Calculated properties

formula & symmetry & method & remark & formation energy [eV per atom] & measured \\
\hline
Ti5Co2 & No. 15 & PET-OMat-S (machine-learned potential) & - & -0.19 & - \\
Mg4Hf4Cu3AgAu4 & No. 215 & DFT-r2SCAN & - & -0.38 & - \\
LiGa3 & No. 221 & DFT-PBEsol & - & -0.20 & - \\
GaB2P2Sb & No. 156 & DFT-r2SCAN & - & -0.02 & - \\
La2Ni4CuSi3 & P-4m2 & SevenNet-l3i5 (machine-learned potential) & - & -0.67 & - \\
FeNi3 & No. 139 & DFT-r2SCAN & - & -0.12 & - \\
CrRu2MoN4 & No. 156 & MACE-MPA-0 (machine-learned potential) & - & 0.07 & - \\
Pu4YCo3 & No. 140 & AM05 & doubtful: it includes the strain energy of another functional's geometry & -0.06 & - \\
Ba5N2SeS & No. 8 & DFT-r2SCAN & doubtful: two programs disagree under PBEsol & -1.34 & - \\
Li2CaAg2Sb2 & R-3m & DFT-PBEsol & - & -0.57 & - \\
Pd2CuAuZn & Cmcm & DFT-PBEsol & - & -0.30 & - \\
MnGeSe4 & No. 12 & MS0 & doubtful: it includes the strain energy of another functional's geometry & -0.36 & - \\
Zr3Ru & No. 223 & DFT (LDA) & - & -0.17 & - \\
ScNbNi4Al2 & No. 187 & RPA@r2SCAN & - & -0.49 & - \\
ScAs & No. 194 & DFT-PBEsol & - & -1.32 & ScAs (Fm-3m): formation enthalpy -268 kJ/mol, or -1.39 eV/atom (298 K, thermochemical tables) \\
Pb5SiC4 & No. 160 & r2SCAN+rVV10 & - & 0.79 & - \\
C10H7Br2NO3S & No. 2 & rVV10 & - & -0.29 & - \\
ZrSn3S8 & No. 8 & DFT (LDA) & doubtful: it includes the strain energy of another functional's geometry & -0.83 & - \\
Sc6MnZnN2 & No. 155 & DFT-HSE06 & doubtful: it includes the strain energy of another functional's geometry & -0.97 & - \\
Li2CdGe & Fm-3m & DFT-PBEsol & - & -0.27 & - \\
BaRh2O6 & P-31m & SevenNet-0 (machine-learned potential) & - & -1.19 & - \\
Co3Pt2Fe3 & No. 166 & SCAN+rVV10 & doubtful: it includes the strain energy of another functional's geometry & -0.25 & - \\
MgHg3Se4 & No. 7 & SCAN & doubtful: it includes the strain energy of another functional's geometry & -0.49 & - \\
Hf2Zr2RuRh3 & No. 1 & MACE-MPA-0 (machine-learned potential) & - & -0.76 & - \\
HfZr2Ni4Ge4 & No. 71 & DFT-r2SCAN & - & -0.72 & - \\
Mn2CuCoSe4 & No. 111 & mBEEF & doubtful: it includes the strain energy of another functional's geometry & -0.34 & - \\
TaNbWMo & No. 44 & DFT (LDA) & doubtful: it includes the strain energy of another functional's geometry & -0.11 & - \\
Fe4CoAl5 & No. 123 & WC & doubtful: it includes the strain energy of another functional's geometry & -0.40 & - \\
MgAu2SnS4 & P-42m & DFT (LDA) & doubtful: it includes the strain energy of another functional's geometry & -0.47 & - \\
Ba2SrFeS6 & I4/m & DFT-PBEsol & - & -1.17 & - \\
ScO2 & No. 141 & DFT-r2SCAN & - & -2.64 & - \\
Sn2WMoSe8 & No. 156 & r2SCAN+rVV10 & - & -0.31 & - \\